Calculated properties

Within r²SCAN, LiCa2AgCl6 [R3] (at 0.5 GPa) is found to have a volume of 24.2 Å³/atom. Within PET-MAD-S 1.6 (machine-learned potential), In3GaSb4 [I-42m] is found to have a volume of 33.4 Å³/atom. Within PET-OMAD-S (machine-learned potential), ordered Mg0.4Hg0.4Zn0.2Te [R3m] (ordered R3m structure with 0% unlike-atom pairs) is found to have a volume of 32.8 Å³/atom. Hf3Ti2S5Se5 [Cm] (-1% biaxial strain in the (010) plane) was studied in r²SCAN+D3(BJ), where its volume equals 22.3 Å³/atom. PtS2 [P21/c] was studied in rev-vdW-DF2, where its volume equals 19.4 Å³/atom. Experiment gives PtS2 (P-3m1) a volume of 18.26 Å³/atom (diffraction). AlFe3 [I4/mmm] ((001) plane strained biaxially by -1%) was studied in PBEsol, where its volume equals 11.3 Å³/atom. Within HSE06, Ba4Sn3Ge9 [Cm] (+0.8% uniaxial strain along [001]) is found to have a volume of 26.5 Å³/atom. Within r²SCAN+D3(BJ), C18H8N4Te2 [C2/m] (under an applied pressure of 1 GPa) is found to have a volume of 10.3 Å³/atom. ordered Cd0.75Hg0.25S [Amm2] ((010) plane strained biaxially by +1.5%) was studied in PET-OMAD-S (machine-learned potential), where its volume equals 26.5 Å³/atom. Within HSE06, GaZr2B [R-3m] ((11-20) plane strained biaxially by +1%) is found to have a volume of 17.9 Å³/atom. Within PET-MAD-S 1.6+D3(BJ) (machine-learned potential), CuCN [P6mm] (remark: doubtful: it relaxed to a cell whose proportions differ from the given one's by over 8%) is found to have a volume of 14.4 Å³/atom. Within HISS, Ta2Si [I4/mcm] (under uniaxial strain of -0.8% in the [100] direction) is found to have a volume of 15.8 Å³/atom. Al6W5Ru [Immm] was studied in r²SCAN, where its volume equals 15.1 Å³/atom. CoAu2SnIn [P3m1] (no spin) was studied in PBEsol, where its volume equals 18.7 Å³/atom. ordered Zr2PtZn0.75Hg0.25 [Immm] ((001) plane strained biaxially by +1.5%) was studied in r²SCAN, where its volume equals 18.9 Å³/atom. Within r²SCAN+D3(BJ)-ATM, C3H12AlN [R3m] (at 2 GPa) is found to have a volume of 8.1 Å³/atom. Sr2BaS3 [C2/c] was studied in r²SCAN, where its volume equals 29.5 Å³/atom. Within HSE06, D022 Al3Nb is found to have a volume of 15.7 Å³/atom. Within r²SCAN, In2Ga4AlSb7 [R3m] (+3% biaxial strain in the (11-20) plane) is found to have a volume of 32.1 Å³/atom. Within HSE06, RuTa4 [I4/m] is found to have a volume of 17.0 Å³/atom. Within PET-OMat-S (machine-learned potential), AuTi4C2As [P-6m2] (under uniaxial strain of +3% in the [11-20] direction) is found to have a volume of 13.9 Å³/atom. Within SOGGA, NbTi3C2N2 [R-3m] (under an applied pressure of 6 GPa) is found to have a volume of 9.6 Å³/atom. SrO [P63/mmc] (-2% biaxial strain in the (11-20) plane) was studied in PET-OMat-S+D3(BJ) (machine-learned potential), where its volume equals 16.5 Å³/atom. As measured, unstrained SrO (Fm-3m) has a volume of 17.01 Å³/atom (diffraction). Within PBEsol+U+SOC, Al3CuP2Se2 [P-4m2] is found to have a volume of 21.0 Å³/atom. Y4SnAsS2 [P2/m] was studied in r²SCAN, where its volume equals 24.4 Å³/atom. Within GAM, SnInHf4 [Cmmm] is found to have a volume of 22.0 Å³/atom. NaCN [Cc] (at 0.5 GPa) was studied in r²SCAN, where its volume equals 15.9 Å³/atom. Within EAM (force field), Co4Ni [Immm] (+1% biaxial strain in the (100) plane) is found to have a volume of 11.8 Å³/atom. ReMoTiSe6 [P3m1] was studied in rVV10, where its volume equals 21.6 Å³/atom. TaPd3TeSe7 [Pm] (under uniaxial strain of -2.4% in the [001] direction) was studied in HSE06+D3(BJ), where its volume equals 20.1 Å³/atom. Within LDA, FeCo2Ni [I-4m2] (+1.6% biaxial strain in the (001) plane) is found to have a volume of 10.3 Å³/atom. HfBa2OS3 [Immm] was studied in HSE06, where its volume equals 24.0 Å³/atom.